Simulation summary

DFT (PBEsol) gives MoZrO$_5$ [Pm, #6] (+1% biaxial strain in the (010) plane) a calculated band gap of 0.83 eV. DFT (PBEsol) gives Hg$_3$AsSe$_4$I [P6$_3$mc, #186] (at 3 GPa) a lattice constant a of 7.658 Å, a lattice constant c of 9.130 Å, a density of 8.018 g/cm³, a mean distance to the nearest neighbour of 2.563 Å, a shortest distance from Se to its first shell of neighbours of 2.423 Å and a longest distance from Se to its first shell of neighbours of 2.638 Å. When Hg3AsSe4I (P63mc) at ambient pressure is measured, a = 7.705, c = 10.001 Å (single crystal, 293 K, single-crystal X-ray diffraction). DFT (LDA) predicts that GaIn$_2$As$_3$ [P6$_3$mc, #186] has an energy of formation of -0.21 eV per atom. DFT (PBE) gives chalcopyrite magnesium silicon phosphide [I$\bar{4}$2d, #122] a mean electron mass of 0.36 electron masses.